Computed values

RPBE run on BaY2CuO5 (space group Pnma) finished: heat of formation = -2.52 eV/atom; vs lab value: formation enthalpy = -3.063 eV/atom (orthorhombic Pnma, 298 K, dissolution calorimetry)
HSEsol run on B2 AgLa finished: heat of formation = -0.26 eV/atom
r2SCANh run on scheelite-type SrMoO4 (space group I41/a) (remark: the highest of several in any direction) finished: longitudinal-optical (LO) phonon frequency at the Brillouin zone center = 935 cm^-1
OFR2 run on TaPbSe₂ (space group P-6m2) finished: net magnetic moment μ = 0.00 Bohr magnetons per atom
optB86b-vdW run on rock-salt silver monochloride finished: V/N = 21.0 Å³ per atom; vs lab value: volume = 21.33 Å³/atom (diffraction)
HSEsol run on rhombohedral tetraboron carbide finished: static relative permittivity = 8.2; vs lab value: static permittivity = 10 (rhombohedral)
BEEF-vdW run on 1:2 ordered perovskite barium magnesium tantalum oxide finished: a-axis lattice constant = 5.842 Å, lattice constant c = 7.176 Å; vs lab value: a = 5.782, c = 7.067 Å (trigonal)
BLYP run on Fe₄O₅ (space group Cmcm) (remark: in its own antiferromagnetic order) finished: net magnetic moment μ = 0.00 Bohr magnetons per atom
RPBE run on YGG (space group Ia-3d) (remark: of the electrons alone, at long wavelengths) finished: refractive index n = 2.04, birefringence = 0.000; vs lab value: refractive index = 1.919 (at 589 nm)
revPBE run on B1 rubidium chloride finished: heat of formation = -1.93 eV/atom; vs lab value: formation enthalpy = -430.4 kJ/mol, or -2.23 eV/atom (rock-salt, 298 K)
r2SCANh run on zinc-blende beryllium telluride finished: compression modulus = 60 GPa; vs lab value: bulk modulus = 66.8 GPa
r2SCAN+rVV10 run on spinel CdFe2O4 (space group Fd-3m) (remark: in its own antiferromagnetic order) finished: net magnetic moment μ = 0.00 Bohr magnetons per atom
rev-vdW-DF2 run on CuAs2O4 (space group P42/mbc) finished: orientation-averaged shear modulus G = 12.1 GPa, polycrystalline elastic modulus E = 32.2 GPa, polycrystalline Poisson's ratio ν = 0.332, C11 = 31.5 GPa, C12 = 26.4 GPa, C13 = 16.9 GPa
BEEF-vdW run on cubic rubidium tetrahydridoborate (space group F-43m) finished: compression modulus = 12 GPa; vs lab value: RbBH4 (Fm-3m): bulk modulus = 14.5 GPa
HISS run on β-NaFeO2-type zinc germanium dinitride, with r2SCAN cell and atomic positions finished: calculated smallest direct gap = 4.11 eV; vs lab value: band gap = 3.4 eV (vapor-liquid-solid grown, photoluminescence)
r2SCAN+D3 run on α-SnS (space group Pnma) finished: heat of formation = -0.52 eV/atom; vs lab value: formation enthalpy = -101.8 kJ/mol (298 K)
r2SCAN+D3 run on wolframite-type MgWO4 (space group P2/c) finished: V/N = 10.8 Å³ per atom; vs lab value: volume = 10.98 Å³/atom (diffraction)
vdW-DF2 run on manganese distannide (space group I4/mcm) finished: heat of formation = 0.23 eV/atom; vs lab value: formation enthalpy = -27.4 kJ/mol, or -0.0947 eV/atom (tetragonal, 298 K)
r2SCAN+DMFT at 600 K, paramagnetic run on sillenite-type TiBi₁₂O₂₀, with r2SCAN cell and atomic positions finished: calculated bandgap = 4.00 eV; vs lab value: band gap = 3.1 eV (sillenite, single crystal)
DFT-PBEsol run on stibnite diantimony trisulfide (space group Pnma), at the r2SCAN+rVV10 geometry (remark: on the structure from r²SCAN+rVV10, of the electrons alone, at long wavelengths) finished: refractive index n = 3.58, birefringence = 0.971; vs lab value: refractive index = 3.308 (at 1550 nm, crystalline state, ellipsometry), size of the birefringence = 0.22 (stibnite, single crystal, at 656 nm, difference of two measured principal indices)
B3LYP run on rutile-type iron difluoride finished: calculated smallest direct gap = 4.06 eV
r2SCAN0 run on Co₃V (space group P6₃/mmc) finished: V/N = 12.8 Å³ per atom; vs lab value: Co3V (P6/mmm): volume = 11.21 Å³/atom (diffraction)
DFT-r2SCAN run on monoclinic double perovskite NbInSr₂O₆ finished: heat of formation = -2.90 eV/atom
PBE0 run on hexagonal nickel sulphide finished: calculated smallest direct gap = 3.26 eV
DFT-r2SCAN run on olivine-type ZnTm₂S₄ finished: a-axis lattice constant = 13.311 Å, b lattice parameter = 7.748 Å, lattice constant c = 6.253 Å; vs lab value: a = 13.308, b = 7.769, c = 6.285 Å (diffraction, on the paper's own axes)
r2SCAN+D3 run on Hg₃Se₂Br₂ (space group C2/m) finished: V/N = 29.1 Å³ per atom; vs lab value: volume = 28.79 Å³/atom (diffraction)
LC-ωPBE run on BeAl2O4 (space group Pnma), on the r2SCAN structure finished: calculated bandgap = 14.12 eV; vs lab value: band gap = 9.0 eV (approximate value)
rVV10 run on thallium arsenic selenide (space group R3m) finished: C33 = 33.4 GPa, C44 = 6.9 GPa, C66 = 6.0 GPa; vs lab value: C33 = 37.2 GPa (acoustic velocity), C44 = 8.15 GPa (acoustic velocity)
SCAN run on B1 cerium(III) nitride finished: net magnetic moment μ = 0.34 Bohr magnetons per atom
OFR2 run on NaCl-type ytterbium(III) phosphide finished: compression modulus = 79 GPa; vs lab value: bulk modulus = 104 GPa (295 K, synchrotron powder X-ray diffraction under pressure)
revPBE run on hardystonite (ZnCa₂Si₂O₇) finished: V/N = 13.5 Å³ per atom; vs lab value: volume = 12.80 Å³/atom (diffraction)
SCAN run on orthorhombic Sb2Se3 (space group Pnma) finished: V/N = 28.4 Å³ per atom; vs lab value: volume = 27.09 Å³/atom (diffraction)